* Cs₂HgSe₂ (space group C2/m), +2.4% isotropic strain within the (001) plane: rVV10 calculated band gap 1.36 eV; vs observed: Cs2HgSe2 (Pbam): optical gap 3.0 eV (at an unstated temperature, by diffuse reflectance, on a powder)
* Ba4SrO5 (space group I4/m): MACE-MPA-0 (machine-learned potential) cell volume per atom 21.0 Å3/atom
* Sn₅Se₂I₆ (space group C2/m), lattice fixed to that of Pb₅Se₂I₆: HSE06 calculated minimum vertical band gap 1.938 eV
* orthorhombic strontium molybdate(IV): r2SCAN cell volume per atom 12.5 Å3/atom
* NbNi₂Al₅ (space group I4/mmm): PBEsol formation enthalpy -0.53 eV/atom
* WPdNi₂Ge₂ (space group P4mm), shear strain of +1.12% between the [110] and [001] directions: LDA density of electronic states g(E) within roughly 0.2 eV on either side of the Fermi level 0.765 states/eV per atom
* 1T-platinum diselenide (space group P3̄m1), +2.25% isotropic strain within the (0001) plane: LDA density of electronic states g(E) within roughly 0.2 eV on either side of the Fermi level 0.277 states/eV per atom, ⟨v_F⟩ 4.967 10⁵ m/s, elastic strain energy 12.29 meV/atom, average in-plane normal stress (+ tensile, − compressive) 4.601 GPa
* Sc₄FeZnAlGa (space group R3m): r2SCAN density of electronic states g(E) within roughly 0.2 eV on either side of the Fermi level 0.464 states/eV per atom
* ZrNbSi2Bi2 (space group P4mm), +1.2% uniaxial strain along [001]: r2SCAN (remark: doubtful) density of electronic states g(E) within roughly 0.2 eV on either side of the Fermi level 0.296 states/eV per atom
* Al4ZrGeSe10 (space group Amm2): PBEsol cell volume per atom 24.2 Å3/atom
* Ga2TiO5 (space group Cmcm): PBEsol absorption edge at α = 10 μm⁻¹ 3.476 eV, reflectance R at λ = 589 nm 16.38 %, n at 589 nm 2.359, optical extinction coefficient at a wavelength of 589 nm 0.000, n at 193 nm 2.308, optical extinction coefficient at a wavelength of 193 nm 1.463
* YPdHg (space group P6̄2m), lattice fixed to that of YPdTl: r2SCAN density of electronic states g(E) within roughly 0.2 eV on either side of the Fermi level 0.744 states/eV per atom
* CoNi₃Sn₂ (space group P3̄m1), -2.4% isotropic strain within the (0001) plane: PET-OMat-S (machine-learned potential) cell volume per atom 13.4 Å3/atom
* BaLuTe2F (space group P4/mmm): PET-MAD-S 1.6 (machine-learned potential) lowest optical phonon frequency at Γ (imaginary shown as negative) 48.78 1/cm
* TaNi₅ (space group F4̄3m): r2SCAN formation enthalpy -0.21 eV/atom
* zinc polonide (space group F4̄3m): r2SCAN (remark: doubtful: the gap is so narrow that the bands may be crossed or inverted) calculated band gap 0.14 eV